First-principles data

Compound  Space group  System  expt.  Method  Remark  Highest zone-center phonon [cm-1]
CuSnO2  -  2D slab, biaxial in-plane strain ε = +0.75%  -  GGA-PBEsol  without LO-TO splitting  555
Cd2SeTe  P3m1  at 8 GPa  -  PET-OMAD-S (machine-learned potential)  without LO-TO splitting  219
InTe  P-6m2  -  -  DFT-LDA  without LO-TO splitting  215
Ta2O5  Cmmm  -  -  GGA-PBEsol  without LO-TO splitting  849
CuAlCl2Br2  Cm  -  -  PET-MAD-S 1.6+D3(BJ) (machine-learned potential)  without LO-TO splitting  382
KYSTe  R3m  -  -  GGA-PBE  without LO-TO splitting  230
HgZnSTe  R3m  at 4 GPa  -  DFT-LDA  without LO-TO splitting  354
zinc-blende AlN  -  -  AlN (F-43m): highest zone-centre phonon = 646 cm⁻¹ (film, infrared spectroscopic ellipsometry)  BLYP  without LO-TO splitting  617
Ga2NP  P3m1  same cell size and shape as Al2NP  -  PET-OMAD-S (machine-learned potential)  without LO-TO splitting  572
HgZnSeTe  R3m  -  -  PET-OMAD-S+D3(BJ) (machine-learned potential)  without LO-TO splitting  218
Pt2Ga  P-62m  -  -  DFT-LDA  without LO-TO splitting  220
SnGe3  P-3m1  -1.6% isotropic strain within the (0001) plane  -  PET-OMat-S (machine-learned potential)  without LO-TO splitting  263